According to GGA-PBEsol, tetragonal YPt2Si2 [P4/nmm, No. 129] (r2SCAN structure) has an a-axis ρ₀λ figure of merit in the constant-mean-free-path approximation of 10.2 ×10⁻¹⁶ Ω m², a ρ₀λ product along c (constant mean free path approximation) of 18.8 ×10⁻¹⁶ Ω m² and a ρ0λ from the directionally averaged conductivity in the constant-mean-free-path approximation of 12.0 ×10⁻¹⁶ Ω m². At the PBEsol on r2SCAN geometries level, selenium on a zirconium site at an I2-type (0001) stacking fault in hexagonal Zr [P63/mmc, No. 194] (remark: not checked against measurements) shows an E_seg at the site nearest the fault plane, negative for binding of -0.459 eV. According to RPBE//rev-vdW-DF2, beta-Nb2N (remark: not checked against measurements) has a ΔEf of -0.81 eV per atom. Experiment gives it a formation enthalpy of -255.6 kJ/mol (298.15 K, combustion bomb calorimetry). According to PBEsol ΔSCF on r2SCAN+rVV10 geometries, a Mo atom (in ClMoO2; bonded to 2 O and Cl, and to Si of the surface) of the adsorbed product of the step Si-H* + MoO2Cl2 → Si-MoO2Cl* + HCl on H-capped Si(110) with H bonded 1:1 to the top-layer Si atoms (coverage 0.80 per nm²) (remark: its lab check passed, but had no case like this; its calibration, in a metal, may not carry over; the product may have lower forms; less sure, as electrons probably drifted into a level that the hole pulls down; less sure for a transition metal in a compound) has a Mo 3d5/2 core-level binding energy (CLBE, from the surface's pre-adsorption vacuum level, aligned to one measured peak) of 235.11 eV.